Simulation summary

w-boron nitride [P63mc, No. 186] / WC / calculated bandgap energy 5.0 eV; vs measured: BN (hexagonal, P63/mmc): band gap = 5.9 eV
Sb6Te5Se [P3m1, No. 156] / HSE06+D3(BJ) (remark: doubtful: the step to a band edge, which was taken from another method's bands, may not hold here) / calculated bandgap energy 0.2 eV
CdScInO4 [R3m] / DFT (LDA) / calculated bandgap energy 1.1 eV
WSeTe [R3m, No. 160] / PBE+rVV10L / calculated bandgap energy 0.7 eV
gallium monophosphide, (110) surface slab, approximately 12 Å thick / HSE06@PBE / calculated bandgap energy 1.9 eV
ordered CuIn0.5Ga0.5O2 [P-3m1, No. 164] / HSEsol / calculated bandgap energy 1.6 eV
WMoS2Se2 [Cm] / HSE06@PBE / calculated bandgap energy 1.3 eV; vs measured: WMoS2Se2 (alloy, P63/mmc): optical gap = 1.74 eV (nanostructure, UV-Vis absorbance)
lithium indium tantalum nitride LiInTa2N4 [F222, No. 22] / DFT (PBE) / calculated bandgap energy 0.0 eV